First-principles data

AM05 run on CoAu5 (Cmmm) (remark: not the ground state; doubtful: it relaxed to a cell whose proportions differ from the given one's by over 8%) finished: formation energy from the elements = 0.17 eV per atom
r2SCAN run on Mo3Cu (Immm) finished: formation energy from the elements = 0.27 eV per atom
HSE06 run on SrAuBi (I41md) finished: formation energy from the elements = -0.73 eV per atom
vdW-DF-C09 run on Na3Ta2BiO9 (P-3m1) (remark: doubtful: it includes the strain energy of another functional's geometry) finished: formation energy from the elements = -2.25 eV per atom
r2SCAN+D3(BJ) run on Li2MgI4 (Cmmm) finished: formation energy from the elements = -1.53 eV per atom
r2SCAN+D4 run on GaAl3SbAs3 (Pmm2) finished: formation energy from the elements = -0.47 eV per atom
r2SCAN run on Pd2In (Fd-3m) finished: formation energy from the elements = -0.22 eV per atom [experiment: Pd2In (Pnma): formation enthalpy -181.2 kJ/mol, or -0.6261 eV/atom (powder, 320 K, liquid-tin solution calorimetry)]
PBEsol run on BeHgS2 (Cm) finished: formation energy from the elements = -0.60 eV per atom
r2SCAN run on CdSnAs2 (cadmium tin arsenide) (P-4m2) finished: formation energy from the elements = -0.18 eV per atom [experiment: CdSnAs2 (I-42d): formation enthalpy -60.7 kJ/mol]
SCAN+rVV10 run on GaAl6As5Bi2 (R3m) (remark: doubtful: it includes the strain energy of another functional's geometry) finished: formation energy from the elements = -0.32 eV per atom
r2SCAN+SOC run on Cs2ZnF5 (P4/mmm) finished: formation energy from the elements = -2.52 eV per atom
HSE06+D3(BJ) run on Ti2NbSe6 (R-3) finished: formation energy from the elements = -1.15 eV per atom
PBEsol run on Sn4S2SeTe (C2/m) finished: formation energy from the elements = -0.40 eV per atom
AM05 run on AgScZr2 (P4mm) finished: formation energy from the elements = -0.11 eV per atom
PBEsol run on In2Al5As5Sb2 (R3m) finished: formation energy from the elements = -0.26 eV per atom
HSE06 run on Mg5S2Te3 (I-4m2) (remark: doubtful: it includes the strain energy of another functional's geometry) finished: formation energy from the elements = -1.22 eV per atom